Computed values

| Formula | Space group | System | experiment | Functional | Remark | Result |
|---|---|---|---|---|---|---|
| trigonal C6Si5Sn | P3m1, trigonal | neutral Sn vacancy, 48-atom cell | - | DFT-PBEsol | doubtful: the moment doesn't fit the electron count, so bands are partly filled on this k-mesh | total magnetic moment per cell 1.028 μB; largest atomic spin magnetic moment 0.335 μB |
| Sr5Si2Se | P4/mmm | - | - | DFT-PBE | - | enthalpy of formation -0.58 eV per atom |
| CsCl-type RuTi | - | (110) surface, 8.6 Å film | - | BLYP | doubtful: it includes the strain energy of another functional's geometry | surface energy σ 1.88 J/m^2 |
| cubic CaO3Ti | Pm-3m, cubic | - | CaO3Ti (Pnma): volume = 11.18 Å³/atom (298 K, diffraction) | PET-OMat-S+D3(BJ) (machine-learned potential) | - | atomic volume 11.5 Å³/atom |
| RhCo4 | I4/m | - | - | PET-OMat-S (machine-learned potential) | - | compression modulus 143 GPa |
| MgFeO2 | R-3m | (11-20) surface, 8.9 Å film | - | DFT-PBEsol | - | surface energy σ 1.65 J/m^2 |
| cubic Be4NiSi | F-43m, cubic | neutral Ni vacancy, 24-atom cell, from the pure elements | - | DFT-PBE | - | E_f 2.25 eV |
| rhombohedral ordered Sc0.5Al0.5N | R-3m, rhombohedral | (10-10) surface, 3.5 Å film | - | PET-OMat-S (machine-learned potential) | - | surface energy σ 2.01 J/m^2 |
| orthorhombic ordered Mo0.5W0.5Si2 | Cmmm, orthorhombic | (100) surface, 6.8 Å film | - | DFT-r2SCAN | doubtful: it includes the strain energy of another functional's geometry | surface energy σ 2.33 J/m^2 |
| cubic PdSi | P2_13, cubic | (001) surface, 9.8 Å film | - | MACE-MPA-0 (machine-learned potential) | - | surface energy σ 0.74 J/m^2 |
| stage-1 C6Li | - | (10-10) surface, 3.7 Å film | - | DFT-PBEsol | - | surface energy σ 3.89 J/m^2 |
| rock-salt TaC | Fm-3m | (110) surface, 7.8 Å film | TaC (phase not stated): mean surface energy = 1.29 J/m² (1373 K) | PET-OMAD-S (machine-learned potential) | - | surface energy σ 3.48 J/m^2 |